Simulation summary

In the lab, TiO2 (anatase, I41/amd) shows a band gap of 3.2 eV.
Task: estimate the HSE06 result for ramsdellite titanium dioxide (Pnma, No. 62).
Answer: theoretical VBM–CBM gap 4.14 eV

Task: estimate the r2SCAN+rVV10 result for BaAg₂Hg₂S₄ (Pccm, No. 49).
Answer: formation energy -0.62 eV atom⁻¹

Q: What does r2SCAN+U+rVV10 give for iron tellurate (P2₁, No. 4)?
A: The formation energy is -1.47 eV atom⁻¹.

Q: What does r2SCAN give for BaPd2Zn3 (Cmcm)?
A: The calculated density is 7.59 g/cm³, the energy of cohesion is 2.97 eV atom⁻¹ and the total DOS at the Fermi energy is 0.50 per eV per atom.

Q: What does r2SCAN give for Li₂NiGe (P6₃/mmc, No. 194)?
A: The net magnetization is 0.00 μ_B/atom.

Q: What does r2SCAN+rVV10 give for Hg5W3S6 (P31m)?
A: The incompressibility is 42 GPa.

Task: estimate the r2SCAN+rVV10 result for MgMn4Se5 (Cmcm).
Answer: cell volume per atom 19.8 A^3/atom

Q: What does PBE give for Fe3CoSi4 (R3)?
A: The maximum atomic magnetic moment μ_max is 0.81 μ_B, the volume magnetization μ_0M is 0.34 T, the magnitude of the spin polarization at the Fermi level is 25 % and the energy advantage of parallel spin alignment over the best alternative arrangement is 12 meV per magnetic atom.